How well do first-principles methods describe Ba(SCN)Cl (P21/m)?

Volume
- calculated, MACE-MPA-0+D3(BJ) (machine-learned potential): 23.62 Å³/atom
- calculated, DFT-LDA: 21.38 Å³/atom
- calculated, HSEsol: 22.64 Å³/atom
- calculated, MACE-MPA-0 (machine-learned potential): 24.9 Å³/atom
- calculated, r²SCAN: 23.55 Å³/atom
- calculated, PET-OMat-S+D3(BJ) (machine-learned potential): 23.19 Å³/atom
- calculated, PET-OMAD-S+D3(BJ) (machine-learned potential): 21.62 Å³/atom
- calculated, rev-vdW-DF2: 23.06 Å³/atom
- calculated, GGA-PBE: 24.27 Å³/atom
- calculated, HSE: 23.93 Å³/atom
- calculated, PET-OMat-S (machine-learned potential): 24.42 Å³/atom
- calculated, GGA-PBEsol: 22.63 Å³/atom
- calculated, r2SCANh: 23.51 Å³/atom
- calculated, optB88-vdW: 23.19 Å³/atom
- lab: 23.32 Å³/atom (diffraction)